Computed values

Within HSE06, rhombohedral Ca2SSe (R-3m, rhombohedral) (-0.75% biaxial strain in the (0001) plane) is found to have a calculated Eg^dir of 3.947 eV.

Within r2SCAN+SOC, orthorhombic In2Al2NP3 (Pmm2, orthorhombic) (+3% uniaxial strain along [010], other dimensions held) is found to have a calculated Eg^dir of 0.441 eV.

Within evGW@r2SCAN, HfSi5C6 (R3) (+1.5% biaxial strain in the (0001) plane) is found to have a calculated Eg^dir of 3.197 eV.

Within HSE06, In4GaAl3As8 (I-4m2) is found to have a calculated Eg^dir of 1.214 eV and a directionally averaged hole effective mass (harmonic mean) of 0.158 m_e.

Within HSE06, tetragonal InAl2NP2 (I-4m2, tetragonal) (-4.5% uniaxial strain along [001], other dimensions held) is found to have a calculated Eg^dir of 1.406 eV.

Within evGW0@r2SCAN, MgLa2GeO6 (R-3) (at 20 GPa) is found to have a calculated Eg^dir of 7.131 eV.

rhombohedral RbBrF2 (R-3m, rhombohedral) was studied in PBEsol, where its calculated Eg^dir equals 2.959 eV.

Within r2SCAN0, Al6PAs5 (P-4m2) is found to have a calculated Eg^dir of 2.973 eV.

Within DD-RSH-CAM, ilmenite-type calcium stannate (+2% biaxial strain in the (0001) plane, other dimensions held) is found to have a calculated Eg^dir of 6.191 eV.

Within HSE06, cubic Rb2ScO6Cl (Fm-3m, cubic) is found to have a calculated Eg^dir of 2.206 eV.

Within r2SCAN+D4, CdAsO2Cl (P21/m) (on the lattice of CdSbO2Cl) is found to have a calculated Eg^dir of 2.799 eV.

rhombohedral HfTi2S6 (R-3, rhombohedral) (on the lattice of HfZr2S6) was studied in LDA (remark: doubtful: the cells may differ in a second way, such as a distortion that only some of them made, so their differences needn't come from the stated change), where its calculated Eg^dir equals 0.683 eV.

NaAsS2 (R-3m) was studied in mBEEF, where its calculated Eg^dir equals 2.065 eV. Experimentally, NaAsS2 (P21/c) has a band gap of 2.23 eV.

Within HSE06, KAgC2 (P4/mmm) (-2.25% biaxial strain in the (110) plane, other dimensions held) is found to have a calculated Eg^dir of 3.514 eV, a ΔE vs. the undeformed cell of 13.29 meV atom⁻¹ and an average in-plane stress (tensile positive) of -4.095 GPa.

hexagonal gallium telluride (P63/mmc, hexagonal) (+5.4% shear strain between [11-20] and [1-100]) was studied in MS2, where its calculated Eg^dir equals 1.019 eV. Experiment gives GaTe (P63/mmc) a smallest direct gap of 1.45 eV (film, optical transmission).

Within vdW-DF-cx, tetragonal Cs2TaOF5 (I4mm, tetragonal) is found to have a calculated Eg^dir of 4.963 eV.

SrHOBr (P63mc) was studied in LDA, where its calculated Eg^dir equals 4.109 eV.

Within PBEsol, elpasolite cesium silver bismuth chloride (-1.6% biaxial strain in the (001) plane) is found to have a calculated Eg^dir of 2.592 eV.

Within HSE06, cubic zinc peroxide (+1% biaxial strain in the (110) plane) is found to have a calculated Eg^dir of 4.537 eV.

trigonal MgZnSe2 (P3m1, trigonal) was studied in LDA, where its calculated Eg^dir equals 1.590 eV.

monoclinic PtNiO4 (C2/m, monoclinic) was studied in HISS+SOC, where its calculated Eg^dir equals 2.078 eV.

Within LDA (VWN), TiGe2O6 (P-31m) is found to have a calculated Eg^dir of 2.454 eV.

tetragonal ScAlN2 (P-4m2, tetragonal) (+1% biaxial strain in the (001) plane) was studied in GW (G0W0 from HSE06), where its calculated Eg^dir equals 4.703 eV.

Within HSE06, orthorhombic Sc3GaN4 (Cmmm, orthorhombic) (-1% biaxial strain in the (010) plane) is found to have a calculated Eg^dir of 1.574 eV.

MgInBr2Cl (P4/mmm) (+2% uniaxial strain along [110]) was studied in LDA, where its calculated Eg^dir equals 2.399 eV.

Within HSE06, K2MgTe2 (Ibam) (on the lattice of K2CdTe2) is found to have a calculated Eg^dir of 3.282 eV.

cubic Mg3NSb (Pm-3m, cubic) (+0.8% biaxial strain in the (001) plane) was studied in HSE06, where its calculated Eg^dir equals 1.503 eV. As measured, Mg3NSb (Pm-3m) has a smallest direct gap of 1.3 eV (film, 295 K, optical absorption onset).

tetragonal zinc selenide (I4/m, tetragonal) was studied in r2SCAN+D3(BJ)-ATM, where its calculated Eg^dir equals 1.889 eV. As measured, ZnSe (F-43m) has a band gap of 2.6 eV (300 K).

Within TASK, wurtzite aluminum arsenide (P63mc, hexagonal) (-3.6% uniaxial strain along [0001]) is found to have a calculated Eg^dir of 2.643 eV. Experiment gives unstrained AlAs (F-43m) a smallest direct gap of 2.9 eV (300 K).

tetragonal magnesium selenide (P42/mnm, tetragonal) (+0.8% biaxial strain in the (100) plane) was studied in GW (G0W0 from HSE06), where its calculated Eg^dir equals 4.537 eV. When unstrained MgSe (zinc blende, F-43m) is measured, the band gap is 4.05 eV (300 K).

monoclinic Al3PAsSb (Cm, monoclinic) was studied in LDA, where its calculated Eg^dir equals 0.819 eV.

trigonal CaAg2Te2 (P-3m1, trigonal) (on the lattice of SrAg2Te2) was studied in MS2, where its calculated Eg^dir equals 1.133 eV.